DFT (r2SCAN) run on monoclinic Al1 Ca3 N3 (P2₁/c) finished: V/N = 15 Å3/atom
DFT (r2SCAN) run on double perovskite Ba₂YRuO₆ finished: V/N = 15 Å3/atom [measured: volume = 14.50 Å³/atom (diffraction)]
DFT (r2SCAN) run on double perovskite Sr₂CeIrO₆ finished: V/N = 14 Å3/atom [measured: volume = 14.07 Å³/atom (diffraction)]
DFT (r2SCAN) run on CdBeO2 (I-42d) finished: V/N = 10 Å3/atom
DFT (r2SCAN) run on monoclinic O15 Pb5 Ti2 Zr3 (Cm) finished: V/N = 14 Å3/atom
DFT (r2SCAN) run on vimsite (CaB₂O₂(OH)₄) finished: V/N = 8 Å3/atom [measured: volume = 8.18 Å³/atom (diffraction)]
r2SCAN+U run on triclinic Mn1 Nb1 O3 (P1̄) finished: V/N = 12 Å3/atom
DFT (r2SCAN) run on tetragonal Ga1 La1 O4 Sr1 (I4mm) finished: V/N = 13 Å3/atom
r2SCAN+rVV10 run on Ag2GeTe3 (Cc) finished: V/N = 30 Å3/atom
DFT (r2SCAN) run on trigonal Ga3 Ge2 O14 Sb1 Sr3 (P321) finished: V/N = 14 Å3/atom
DFT (r2SCAN) run on triclinic Cl1 Lu1 Mo1 O4 (P1̄) finished: V/N = 17 Å3/atom
DFT (r2SCAN) run on cubic S4 Si1 Te4 V4 (F4̄3m) finished: V/N = 24 Å3/atom
DFT (r2SCAN) run on rhombohedral Bi1 K1 Li6 O6 (R3̄m) finished: V/N = 11 Å3/atom [measured: volume = 10.65 Å³/atom (293 K, diffraction)]
r2SCAN+rVV10 run on orthorhombic Al1 Ba2 Ga1 Te5 (Cmc2₁) finished: V/N = 34 Å3/atom
r2SCAN+U run on pyrophanite (MnTiO₃) finished: V/N = 11 Å3/atom [measured: volume = 10.89 Å³/atom (diffraction)]
DFT (r2SCAN) run on Sr3MgPdO6 (R-3c) finished: V/N = 13 Å3/atom